First-principles data

| Formula | Space group | Case | observed | Functional | Remark | Result |
|---|---|---|---|---|---|---|
| In4AlPSb4 | Cm | Sn-on-In substitution (Sn_In) (site 2 of 4), site fraction 1/12 | - | GAM | - | substitutional energy 0.50 eV |
| Ba2RuO2Se2 | C2/m | - | - | DFT-r2SCAN | - | maximum local spin moment 1.247 μ_B |
| In5Al2PAs6 | Imm2 | - | - | B3LYP | - | computed widest band gap in the vicinity of the Fermi level 1.213 eV; computed occupied-unoccupied gap 1.213 eV |
| Cd4S2TeSe | I-4 | - | - | DFT-HSE06 | - | Θ_D (elastic) 196.8 K |
| Ca2FeWO6 | R3 | Mo substituting for W, 1 in 4 | - | DFT-r2SCAN | doubtful | mean density of states in a window of roughly ±0.4 eV centred on E_F 0.192 states/eV per atom; spin polarisation near the Fermi level -99.97 %; net magnetic moment of the simulation cell (spin only) 16 μ_B; maximum local spin moment 3.831 μ_B |
| Ni2Mo3O8 | P6_3mc | Au-on-Ni substitution (Au_Ni) (6-fold site), site fraction 1/4 | undoped Ni2Mo3O8 (polar hexagonal A2Mo3O8 (kamiokite type), P63mc): band gap = 1.7 eV (single crystal, optical transmittance) | DFT-HSE06 | doubtful: the moment doesn't fit the electron count, so bands are partly filled on this k-mesh | computed widest band gap in the vicinity of the Fermi level 0.757 eV; computed occupied-unoccupied gap 0.000 eV; net magnetic moment of the simulation cell (spin only) 6.778 μ_B; maximum local spin moment 1.751 μ_B |
| beta-nickel diarsenide | - | (100) slab, slab thickness = 11.8 Å | bulk NiAs2 (β, rammelsbergite, marcasite type, Pnnm): band gap = 0.05 eV (ceramic, approximate thermal gap from 400-500 K data, sintered sample, resistivity versus temperature) | r2SCAN+rVV10 | - | computed band-gap energy 0.00 eV |
| Na2CoSnO4 | P2/m | Pb substituting for Sn, 1 in 4 | - | DFT-PBEsol | - | net magnetic moment of the simulation cell (spin only) 12.06 μ_B; maximum local spin moment 2.557 μ_B |
| SiO2 (silica) | - | (10-11)-oriented film, approx. thickness 14 Å, Se instead of the outermost O | - | DFT-PBEsol | - | EA 4.71 eV |
| VRuRhZn | F-43m | (110) slab, slab thickness = 4.2 Å | - | DFT-PBEsol | - | WF 4.92 eV |
| TiHg | - | (101) film, about 14 Å thick, with Cd for the outermost Hg | - | DFT-PBEsol | doubtful | mean density of states in a window of roughly ±0.2 eV centred on E_F 1.071 states/eV per atom; spin polarisation near the Fermi level 9.73 %; maximum local spin moment 1.041 μ_B |
| Hf2MnIr2NiAl2 | P-4m2 | - | - | DFT-r2SCAN | - | length of lattice vector a 4.358 Å; c-axis length 6.206 Å; mass density 12.81 g/cm^3; average distance from each atom to its closest neighbor 2.661 Å; mean Ni–neighbor distance (8 nearest neighbors) 2.692 Å |